ordered Sr0.5Ca1.5Ag3Ga in #160 by WC -> DOS within ~0.4 eV of EF 0.493 states/eV per atom
Ge4Si in R3m by HSE06 -> calculated direct gap Eg,dir 1.006 eV; vs experiment: Si0.2Ge0.8 (hexagonal (lonsdaleite, 2H) random alloy, P63/mmc): band gap 0.57 eV (nanostructure, 4 K, photoluminescence)
Rb4CdP2 (rubidium cadmium phosphide) in #166 by DSH -> calculated direct gap Eg,dir 1.969 eV
SrPtO3 (strontium platinum oxide) in #63 by B3LYP -> calculated direct gap Eg,dir 3.059 eV
ordered Cs0.5Rb1.5CoO2 in #38 by r²SCAN+rVV10 -> calculated bandgap energy 0.6 eV
TiSnO4 (titanium tin oxide) in #119, biaxial ε∥ = +3%, (001) plane by LDA -> E_strained − E_unstrained 16.85 meV atom⁻¹, ⟨σ∥⟩ (tension positive) 7.366 GPa
TaNi5 intermetallic in #189 by EAM (force field) (remark: without LO-TO splitting) -> highest Γ-point phonon frequency 301 cm-1
HfSeH2 in #166, biaxial ε∥ = -2%, (0001) plane by MACE-MPA-0+D3(BJ) (machine-learned potential) -> frequency of the lowest Γ-point optical mode (negative values denote imaginary frequencies) 50.84 cm-1
Ga2O3 in R3m by PBEsol on HSE06 bands with spin–orbit coupling -> μn (directional avg., T = 300 K) 213.3 cm2/V·s, electron mobility perpendicular to the c axis at 300 K 223.9 cm2/V·s, c-axis electron mobility at 300 K 192.2 cm2/V·s; vs experiment: Ga2O3 (C2/m): electron mobility 180 cm²/(V s); Ga2O3 (β, C2/m): electron mobility 80 cm²/(V s) (single crystal, 1e+18 carriers per cm³, 298 K, Hall mobility, n-type, undoped, Verneuil-grown under reducing conditions, approximate), electron mobility 184 cm²/(V s)
SrCa5O6 in C2/m, -1.5% biaxial strain in the (001) plane, other dimensions held by r2SCAN -> static εr 14
Ba3Pd3Zn3GaSi2 in Cm by N12 -> mean atomic volume 23 Å^3/atom
YTaAs (yttrium tantalum arsenide) in #139, biaxial ε∥ = +1.5%, (001) plane by optB88-vdW -> calculated bandgap energy 0.0 eV
ordered FrRbAg2Te1.5Se0.5 in #8 by PBEsol -> G_VRH 15.38 GPa, VRH-averaged elastic modulus E 38.95 GPa, highest zone-center phonon frequency of the computed cell 162.9 cm-1, FrRbAg2Te2–FrRbAg2Se2 mixing energy (P-3m1 endmembers as reference) 6.302 meV atom⁻¹, Poisson's ratio (Hill) 0.266, polycrystalline P-wave velocity 2.803 km s⁻¹
calcite CaCO3 in #167, under 16 GPa by HSE06 -> a-axis length 4.924 Å, c-axis lattice parameter 15.25 Å, density 3.114 g/cm³, mean nearest-neighbour distance 1.468 Å, minimum first-shell distance around Ca 2.247 Å, largest Ca–ligand distance in the first coordination shell 2.247 Å; vs experiment: CaCO3 (calcite, R-3c) at ambient pressure: density 2.7 g/cm³; CaCO3 (trigonal, R-3c) at ambient pressure: a = 4.99, c = 17.002 Å
Cr3Si in Pm-3n, -2% biaxial strain in the (111) plane by r²SCAN+rVV10 -> mean atomic volume 11 Å^3/atom; vs experiment: unstrained Cr3Si (Pm-3n): volume 11.81 Å³/atom (diffraction)
GaSBr in #31 by r²SCAN+D4 (remark: doubtful) -> hole effective mass mh* harmonically averaged over directions 1.210 m₀
Ti2Rh2Co3Ni intermetallic in #69, ε_[001] = +1.2%, uniaxial by mBEEF -> DOS within ~0.2 eV of EF 0.744 states/eV per atom
Hg3SSeTe in #156 by PET-OMat-S (machine-learned potential) -> G_VRH 13.05 GPa, VRH-averaged elastic modulus E 35.27 GPa, C11 61.32 GPa, C12 29.08 GPa, C13 26.58 GPa, C33 69.40 GPa
ZrInSeS in #160 by r2SCAN -> DOS within ~0.2 eV of EF 0.474 states/eV per atom, mean magnitude of the group velocity on the Fermi surface 4.598 10⁵ m/s
Mn2CoAl in F-43m, -0.5% uniaxial strain along [001] by r2SCAN -> largest on-site spin moment 3.663 μB, E_strained − E_unstrained 0.066 meV atom⁻¹, applied uniaxial stress (σ > 0 for tension) -0.268 GPa
In2Ga2TeSe5 in Cm by HSE06+D3(BJ) -> formation enthalpy -0.6 eV per atom
ordered Sr0.5Ca0.5RuSi0.5Ge0.5 in #99 by vdW-DF3-opt2 -> mean atomic volume 21 Å^3/atom
Mg9InAl2 intermetallic in #123 by SevenNet-0 (machine-learned potential) -> mean atomic volume 22 Å^3/atom
Rb2AsOF5 in #107, biaxial ε∥ = +0.5%, (110) plane by r2SCAN (remark: without LO-TO splitting) -> highest Γ-point phonon frequency 873 cm-1
MnPd5 intermetallic in #189 by LDA (remark: not the ground state) -> calculated bandgap energy 0.0 eV
Sc2AuZnSi2 (scandium gold zinc silicide) in #187, constrained to the La2AuZnSi2 lattice by AM05+U+SOC -> DOS within ~0.2 eV of EF 0.720 states/eV per atom
CaMgS2 (calcium magnesium sulfide) in #123 by PBEsol -> electron effective mass m* 0.34 m₀
GdSnO (gadolinium tin oxide) in #12 by PBEsol -> formation enthalpy -2.1 eV per atom
HfNi2B2 (hafnium nickel boride) in #139 by PBEsol -> C33 463.2 GPa, C44 181.8 GPa, orientationally averaged unscreened plasma frequency 4.911 eV, Drude plasma frequency for light polarized in the basal plane 3.901 eV, c-axis Drude plasma frequency 6.474 eV, direction-averaged ρλ 10.11 10⁻¹⁶ Ω m²
SrRhSn intermetallic in #129 by r²SCAN+SOC (remark: doubtful: the average over energy may be far from the value at the Fermi level itself, and can even change the other way) -> DOS within ~0.2 eV of EF 0.775 states/eV per atom
ZrNiAl intermetallic in #194 by PBEsol -> mean atomic volume 16 Å^3/atom
Hg7S2Se3Te2 in R3m by PET-MAD-S 1.6+D3(BJ) (machine-learned potential) -> frequency of the lowest Γ-point optical mode (negative values denote imaginary frequencies) 12.60 cm-1